compound; space group; system; method; remark; net moment [μB/atom]; observed
Ca2RhZnO6; No. 12; 5 GPa; HSE06; -; 0.30; -
FeIr3; Pm-3m; on the lattice of UIr3; rSCAN; -; 1.15; -
NaUO3; Pm-3m; -; PBEsol+U; -; 0.20; -
UAsTe; No. 129; (001)-plane biaxial strain: +1.5%; HISS; -; 0.69; unstrained UAsTe (I4/mmm): saturation moment per atom 0.43 μB (magnetization)
corundum-type vanadium sesquioxide; -; under +2.25% shear between [0001] and [11-20]; r2SCAN; -; 0.80; -
Gd2AgZn; No. 123; -; r2SCAN; -; 3.75; -
FeCoAl; No. 107; -; BEEF-vdW; -; 1.15; -
MgVO3; No. 63; (010)-plane biaxial strain: -3%; DSH; -; 0.20; -
ScCr2Ge2; No. 139; (001)-plane biaxial strain: -1%; PBEsol; -; 0.00; -
Fe3GeO4; No. 121; -; HSE06; not the ground state; 1.50; -
FeCoNi3; No. 44; -; r2SCAN; -; 1.37; -
VPt2SSe5; No. 156; -; rev-vdW-DF2; -; 0.15; -
Heusler Co2MnGa; Fm-3m; -; r2SCAN; -; 1.10; saturation moment per atom 1.01 μB (L21, spontaneous magnetisation at 4.2 or 5 K)
Fe3Co; Immm; +3% biaxial strain in the (010) plane; PBEsol; -; 2.36; unstrained Fe0.75Co0.25 (alloy, Im-3m): saturation moment per atom 2.45 μB (magnetization)
FeCo2Rh; I-4m2; -; HSE06; -; 2.01; -
Y2MnS4; No. 227; -; mBEEF; -; 0.71; -
Re3FePdNi3; No. 99; -; PBEsol; -; 0.40; -
Ce2AgAuSi2; No. 156; -; PBEsol+SOC; -; 0.29; -
Ca2Ti2As2OCl2; No. 139; (001)-plane biaxial strain: +1.5%; HSE06; -; 0.22; -
Ba3HfMn2O9; No. 164; under +1.5% shear between [0001] and [11-20]; PBEsol; -; 0.00; -
Cs2IrBr5; P4/mmm; -; HSE12s; -; 0.00; -
CrCu3Te4; P-43m; -; PBEsol; -; 0.12; -
SbMnSe5; No. 11; -; r2SCAN+rVV10; -; 0.46; -
NdS3; Cmcm; -; BEEF-vdW; -; 0.73; -
RhSeSO8; No. 8; 8 GPa; SCAN+rVV10; -; 0.09; -
IrCoNi2Al4; No. 8; -; r2SCAN; -; 0.17; -
RuF2Cl2; No. 65; in the unit cell of RuF2Br2; r2SCAN+rVV10; -; 0.40; -
ZrIrCo4; No. 216; +0.5% uniaxial deformation along [001]; PBEsol; -; 1.00; -
NiAl2; No. 225; in the unit cell of NiSi2; LDA (VWN); -; 0.00; -
double perovskite LiLa2RuO6; -; +2% uniaxial deformation along [100]; TASK; -; 0.30; -
NbMoPt6; P4/mmm; -1.5% biaxial strain in the (001) plane; LDA (VWN); -; 0.11; -
CoCu4In; No. 216; (001)-plane biaxial strain: +1.6%; mBEEF; doubtful: the cells may be in different spin or electronic states, so their differences needn't come from the stated change; 0.29; -